DFT results

HSE06 predicts that orthorhombic Hf3SiO8 [#71] has a theoretical direct band gap of 4.343 eV.

LDA gives tetragonal TiNbSi [#129] a ΔEf of -0.58 eV per atom.

LDA predicts that orthorhombic W2AlRh [#25] has a theoretical bandgap energy of 0.00 eV.

PBEsol gives trigonal Pb3SeTe2 [#164] a theoretical direct band gap of 0.498 eV.

r2SCAN+SOC predicts that trigonal Rb2LiIrBr6 [#164] has a cell volume per atom of 30.6 A^3/atom.

r²SCAN gives AgScTe2 [P-4m2] a theoretical direct band gap of 1.958 eV.

PET-MAD-S 1.6 (machine-learned potential) predicts that trigonal LaAgZnSb2 [#156] (remark: without LO-TO splitting) has a highest-frequency Γ mode without LO–TO splitting of 158 cm⁻¹.

PET-OMAD-S (machine-learned potential) predicts that cubic Mg3Y [#221] has a G_VRH of 21.64 GPa, an isotropic Young's modulus in the Voigt–Reuss–Hill (VRH) scheme of 54.34 GPa, a C11 of 50.45 GPa, a C12 of 30.28 GPa, a C44 of 35.86 GPa and a νH of 0.255.

LDA predicts that orthorhombic MoO3 [#57] (remark: doubtful: it includes the strain energy of another functional's geometry) has a ΔEf of -2.30 eV per atom. Experimentally, MoO3 (molybdite, Pnma) has a formation enthalpy of -745.2 kJ/mol (298 K).

LDA gives HfZr3STe7 [P3m1] an average DOS within approximately ±0.4 eV of the Fermi level of 0.359 states/eV per atom.

PBEsol predicts that rhombohedral In3Ga5P2As6 [#160] (under +1.2% shear between [1-100] and [0001]) has a lowest optical-branch frequency at the BZ center (negative for an imaginary mode) of 25.61 cm⁻¹.

vdW-DF3-opt1 predicts that rhombohedral Ti6GaO [#148] has an average DOS within approximately ±0.2 eV of the Fermi level of 0.926 states/eV per atom.

r²SCAN predicts that orthorhombic MnTe [#36] (+1.2% equibiaxial strain in (100)) has a cell volume per atom of 31.9 A^3/atom. Experiment gives unstrained MnTe (P63/mmc) a volume of 24.89 Å³/atom (diffraction).

HISS predicts that rhombohedral Mo2Si3C5 [#160] (-1% equibiaxial strain in (0001)) has a cell volume per atom of 10.9 A^3/atom.

r²SCAN gives trigonal LuZr2N3 [#164] a lowest optical-branch frequency at the BZ center (negative for an imaginary mode) of 119.0 cm⁻¹.

PBEsol predicts that monoclinic InGa3AsSb3 [#8] has an average DOS within approximately ±0.2 eV of the Fermi level of 0.393 states/eV per atom.